Crystal, Symmetry, Case, Method, Remark, Volume per atom [Å^3/atom], measured
TaGaBa2O6, "Fm-3m, no. 225", -, r2SCAN, -, 13.1, -
CoIr3, I4/mmm, -, PBEsol, -, 13.2, -
HfMgN2, "P3m1, no. 156", -, r2SCAN, -, 12.4, -
PtAgCu2, Pmm2, -, PBEsol, -, 13.7, -
ε1-copper germanide, "Pmmn, no. 59", uniaxially strained by +1% along [100], PET-MAD-S 1.6 (machine-learned potential), -, 12.3, -
In5P2Bi2Sb, "C2, no. 5", +1.5% (001) biaxial strain, SG4, -, 32.0, -
SnCdCu2SeTe3, "Ama2, no. 40", -, r2SCAN, -, 28.8, -
W2Hf3C2N3, "R3m, no. 160", -, MACE-MPA-0 (machine-learned potential), -, 11.3, -
Rh4CoCr2V, "I4/mmm, no. 139", P = 1.5 GPa, PBEsol, doubtful, 12.5, -
ordered Cd0.4Zn0.6Se0.6Te0.4, "Cm, no. 8", -, HSE06, -, 27.6, -
ordered VS0.8Se1.2, "P3m1, no. 156", uniaxially strained by -1.2% along [1-100], rev-vdW-DF2, -, 18.3, -
Pt2PdTi3Si3, "P3m1, no. 156", -, MACE-MPA-0 (machine-learned potential), -, 17.4, -
NbCu7, Fm-3m, -, SevenNet-0 (machine-learned potential), -, 13.1, -
Na2LiCoH6, P-3m1, -, PBEsol, -, 10.3, -
μ-Co6Nb7, -, P = 4 GPa, PET-OMAD-S (machine-learned potential), -, 13.6, -
Sc2YSiC, "P4/mmm, no. 123", -, r2SCAN, -, 18.9, -
Ir4CoY, "Cmmm, no. 65", P = 5 GPa, PBEsol, -, 15.7, -
CrTaTi4C4, "P3m1, no. 156", -, PBEsol, -, 11.7, -
magnesium antimonate (MgSb2O6), "C2/m, no. 12", -, CHGNet 0.3.0+D3(BJ) (machine-learned potential), -, 12.5, MgSb2O6 (P42/mnm): volume = 10.97 Å³/atom (diffraction)
ordered GeS0.25Se0.5Te0.25, "P2/m, no. 10", P = 1.5 GPa, PBEsol, -, 21.5, -
HfSc2Pt2Ag3, Amm2, -, HSE06, -, 19.1, -
Ruddlesden–Popper Cd2K3F7, -, -, r2SCAN, -, 17.7, -
InFeCe3, "Pm-3m, no. 221", -, r2SCAN, -, 25.9, -
PdCo4Mn, "P3m1, no. 156", -, r2SCAN, doubtful, 12.2, -
Mo15Ta, "Pm-3m, no. 221", +0.5% (001) biaxial strain, HSE06, -, 15.6, -
AlCu2Nb, "P63/mmc, no. 194", -, PBEsol, -, 14.0, -
ZrW2C2, Immm, -, r2SCAN+SOC, -, 13.4, -
uranium trisilicide (USi3), "Pm-3m, no. 221", -, MACE-MPA-0 (machine-learned potential), -, 16.3, volume = 16.44 Å³/atom (diffraction)
Sn3AsO4F3, "R3, no. 146", -, SevenNet-l3i5 (machine-learned potential), -, 20.2, -
ordered MoS0.25Se0.75Te, "Cm, no. 8", P = 8 GPa, rev-vdW-DF2, -, 20.1, -
dicobalt boride (Co2B), "P63/mmc, no. 194", -, r2SCAN-L, -, 9.1, Co2B (I4/mcm): volume = 8.85 Å³/atom (diffraction)
NiPtCoFe, "Pmmm, no. 47", +1% (001) biaxial strain, EAM (force field), -, 11.8, -